Calculated properties

| Formula | Space group | Case | Method | Remark | Result | experiment |
|---|---|---|---|---|---|---|
| CuAlSeS | I212121 | - | r2SCAN with the gap of HSE06, with independent particles | - | highest principal refractive index at 1310 nm 2.46 | - |
| CuTiPS5 | P-1 | - | r²SCAN | - | volume 22.1 Å³ per atom | - |
| monoclinic Mo3 Ti5 | #12 | wavelength: 633, thickness: 10 | r2SCAN+rVV10 | - | least plasma energy over polarisations 3.25 eV; ratio of the second-greatest to the greatest of the three principal plasma energies 0.96; reflectance at 633 nm 58 %; plasmonic quality −ε1/ε2 at 633 nm 0.22; lightness L* 78; redness a* 2 | - |
| YB4 | P4/mbm | - | r²SCAN | - | density 4.33 g/cm³; energy above competing phases -115 meV/atom; cohesive energy 6.42 eV/atom; states at Fermi level 0.10 per eV per atom | density 4.356 g/cm³ (X-ray density) |
| orthorhombic Cr1 Na2 O4 | #63 | - | r²SCAN | - | volume 13.5 Å³ per atom | volume 13.84 Å³/atom (diffraction) |
| trigonal Ca4 O9 Ta2 | #165 | - | DD-r2SCANH with spin-orbit coupling | - | excess of the least direct gap over the band gap by DD-r2SCANH 0.00 eV | - |
| orthorhombic Li2 O2 Pt1 | #71 | - | r2SCAN's bands fitted to HSE06's (with spin-orbit coupling) | - | band gap of the bands used, in HSE06 with spin-orbit coupling 3.51 eV | - |
| YAl3N4 | Cm | - | HSE06 | - | volume 12.2 Å³ per atom | - |
| monoclinic Ba3 La1 O4 | #12 | - | r²SCAN | - | shear modulus 43 GPa; Young's modulus 110 GPa | - |
| trigonal Se3 Sn2 | #164 | - | r2SCAN+rVV10 | - | magnetic moment 0.00 μB per atom | - |
| Si(NH2)2F2 | C2/m | - | a learned potential, harmonic, on a structure that the potential relaxed and DFT didn't | - | lowest optical phonon at Γ (negative if imaginary) by a learned potential 143 cm⁻¹; highest phonon at Γ without the LO shift by a learned potential 3554 cm⁻¹; lowest phonon among the waves that double the cell (negative if imaginary) by a learned potential 22 cm⁻¹; most imaginary phonon (negative, or 0 if there is none) by a learned potential 0 cm⁻¹; top of the phonon spectrum by a learned potential 3578 cm⁻¹; mean phonon frequency by a learned potential 1093 cm⁻¹ | - |
| orthorhombic O1 Sc1 Ti1 | #74 | - | r²SCAN | - | volume 13.9 Å³ per atom | - |
| rhombohedral Mo1 O6 Sc3 | #148 | - | HSE06 | without scattering by spins | lattice thermal conductivity along a at 300 K by the Boltzmann equation in HSE06 11.84 W/(m K); lattice thermal conductivity along b at 300 K by the Boltzmann equation in HSE06 11.84 W/(m K); lattice thermal conductivity along c at 300 K by the Boltzmann equation in HSE06 12.24 W/(m K); mean lattice thermal conductivity with one isotope of each element at 300 K by the Boltzmann equation in HSE06 12.12 W/(m K); lattice thermal conductivity in its best direction at 300 K by the Boltzmann equation in HSE06 12.24 W/(m K) | - |
| TiTa6Mo5 | Cmmm | (100) surface | r2SCAN+rVV10 | - | surface energy 3.04 J/m² | - |
| monoclinic Mg2 Rb2 S3 | #12 | - | r²SCAN | - | lattice thermal conductivity in its best direction at 300 K by the Boltzmann equation in r2SCAN 2.25 W/(m K) | - |
| tetragonal As1 O4 Sc1 | #88 | - | a fit to the RPA's screening (on r2SCAN's bands) | - | inverse range of the screening 1.50 Å⁻¹ | - |